GAM gives the neutral Ni vacancy in AuIn4Ni [P4/mmm] (calculated in a cell of 24 atoms) a DOS within ~0.4 eV of EF of 0.413 states/eV per atom.
PBEsol gives a neutral Sc-on-Ni antisite defect in NiSc2Zn3 [R-3m] (24-atom simulation cell, with respect to the elemental phases) a ΔEf of 1.05 eV.
PBEsol+DMFT gives CoMnS3 [P2_1/m] a maximum PM-phase persistent d-shell moment of 2.390 Bohr magnetons and a largest instantaneous d-shell moment m_inst of 2.830 Bohr magnetons.
In the lab, MoPbO4 (I41/a) shows a volume of 14.88 Å³/atom (diffraction). r2SCAN predicts that MoPbO4 [I41md] has a V/N of 14.4 Å^3/atom.
MACE-MPA-0 (machine-learned potential) predicts that S4SeSr6Te [C2/m] has a GH of 27.94 GPa, a Hill-averaged Young's modulus of 68.53 GPa, an ω_max(Γ) of the simulation cell of 200.8 cm^-1, an energy relative to the composition-weighted average of Sr6S5Se and Sr6Te5Se in their C2/m forms of 26.28 meV atom⁻¹, a ν_VRH of 0.226 and a longitudinal acoustic velocity (polycrystalline average) of 4.467 km s⁻¹.
PBEsol predicts that a neutral Pt-on-Rh antisite defect in Pt3Rh2 [I4/mmm] (45-atom cell, Rh-rich growth conditions) has a ΔEf of 0.08 eV.
r2SCAN gives Ba2Cu6P3(10-10) surface [P-62m] (20.0 Å thick film) a calculated energy band gap of 0.00 eV.
LDA gives Mg2NiY(110) surface [Cmcm] (11.1 Å thick film) a work function φ of 3.67 eV.
HISS gives the (100) surface of CaYAgS3 [P21/m] (21.9 Å film) a valence band maximum below the vacuum level of 6.38 eV.
vdW-DF-C09 predicts that a (001)-oriented film of Cu5Pt6Sb (≈12-Å-thick layer, indices in the ordered crystal's lattice basis) has a DOS within ~0.2 eV of EF of 0.454 states/eV per atom.
RS-DDH predicts that a neutral N vacancy (4-fold site) in ScAlN2 [Pmc21] (32-atom cell) has a calculated largest gap near EF of 1.309 eV, a calculated HOMO-LUMO gap of 0.594 eV, a net μ_spin per cell of 1 Bohr magnetons and a maximum local spin moment of 0.114 Bohr magnetons.
PET-OMat-S (machine-learned potential) predicts that MoPt2Cu [Cmmm] has a V/N of 14.6 Å^3/atom.
PBEsol predicts that Au2InSb [R-3m] (remark: without LO-TO splitting) has a maximum zone-center phonon frequency (no LO-TO splitting) of 125 cm^-1.
r2SCAN predicts that Zr substituting for Ti in TiMo2Al8 [Cm] (1 in 5) has a substitutional energy of 0.17 eV.
r2SCAN gives B4CoFe2La2Pt [C222] a ΘD (elastic) of 434.5 K.
PBEsol predicts that a neutral Al-on-Ni antisite defect (next to 6 Al and 3 Hf) in Al4HfNi2Y [Amm2] (32-atom simulation cell, with respect to the elemental phases) has a ΔEf of 1.76 eV.
HSE06 gives the (100) surface of SrCu2SiS4 [I-42m] (9.2 Å film) a surface energy of 0.36 J/m².
r2SCAN gives Fe5TaTi4 [P4/mmm] (remark: doubtful) a V/N of 13.1 Å^3/atom.
r2SCAN+D3(BJ)-ATM predicts that CdNaO2Rb(001) surface [C2/c] (4.8 Å thick film) has an electron affinity χ of 1.31 eV.
MACE-MPA-0 (machine-learned potential) predicts that Pt3Pd2Cu [P-3m1] has a bulk modulus B of 202 GPa.
GAM predicts that a Si atom occupying a P lattice site in Al8As7P [R3] (1 in every 4 substituted) (remark: doubtful: the k-mesh, or the interpolation on it, may be too coarse) has a net μ_spin per cell of 0.249 Bohr magnetons and a maximum local spin moment of 0.027 Bohr magnetons.
r2SCAN predicts that the (10-10) surface of Sc6PtTe2 [P-62m] (6.7 Å film) has a work function φ of 3.32 eV.
v2-sregTM gives Fe10SiSn [C2/m] a magnetization M of 1.82 Bohr magnetons per atom.
HISS gives the neutral Tl vacancy in F6LiScTl2 [Fm-3m] (calculated in a cell of 40 atoms) (remark: doubtful) a net μ_spin per cell of 1 Bohr magnetons.
HSE06 predicts that a neutral Se-on-S antisite (site 1 of 3) in Pb2SSe [Pm] (24-atom cell, from the pure elements) (remark: doubtful: it includes the strain energy of another functional's geometry) has a ΔEf of -0.07 eV.
r2SCAN gives a Se atom occupying a Te lattice site in MnTe [I-4m2] (1 in every 16 substituted) a net μ_spin per cell of 0.000 Bohr magnetons and a maximum local spin moment of 4.354 Bohr magnetons.
LDA gives a neutral Cd vacancy in CdAl2SnO6 [R3] (40-atom cell) a net μ_spin per cell of 2 Bohr magnetons and a maximum local spin moment of 0.378 Bohr magnetons.
r2SCAN predicts that Hf2Al5Ga [C222] has a V/N of 16.9 Å^3/atom.
LDA gives Cu5Si(10-10) surface [P-62m] (7.6 Å thick film) (remark: doubtful: it includes the strain energy of another functional's geometry) a surface energy of 1.82 J/m².
OFR2 gives CrPtRh2 [P4/mmm] a DOS within ~0.4 eV of EF of 1.086 states/eV per atom, a degree of spin polarisation around EF of 36.70 % and a maximum local spin moment of 2.484 Bohr magnetons.
r2SCAN+D3(BJ) predicts that a two-dimensional structure of HgSe2Te [C2/m] (1-layer) has a valence band maximum below the vacuum level of 5.73 eV.
HSE06 gives Cl6GeRbV(11-20) surface [P312] (9.8 Å thick film) a magnetization M of 0.22 Bohr magnetons per atom.